First-principles data

When BaAgAl (P4/nmm) is calculated with DFT (PBEsol), the resistivity at 300 K is 95.6 μΩ cm.
We ran DFT (PBEsol) on LaPt (P6$_3$/mmc) and found that its resistivity at 300 K is 16.5 μΩ cm.
We ran DFT (PBEsol) on TaZn$_2$Sb (I$\bar{4}$m2) and found that its resistivity at 300 K is 30.3 μΩ cm.
When Y4P3Se (I4/mmm) is calculated with DFT (PBEsol), the resistivity at 300 K is 15.8 μΩ cm.
When β-Sn (I41/amd) (+2.4% biaxial strain in the (100) plane) is calculated with DFT (PBEsol), the resistivity at 300 K is 11.3 μΩ cm. Experiment gives unstrained Sn (β, I41/amd) a resistivity of 12 μΩ cm (293.15 K).
When TaTiN$_2$ (Pmn2$_1$) (at the lattice parameters of TaWN$_2$) is calculated with DFT (PBEsol), the resistivity at 300 K is 79.2 μΩ cm.
We ran DFT (r2SCAN) on BaLaPd2P2 (P-3m1) and found that its resistivity at 300 K is 24.3 μΩ cm.
When cubic ReO$_3$ is calculated with DFT (r2SCAN), the resistivity at 300 K is 6.0 μΩ cm. When ReO3 (Pm-3m) is measured, the resistivity is 6.95 μΩ cm (300 K).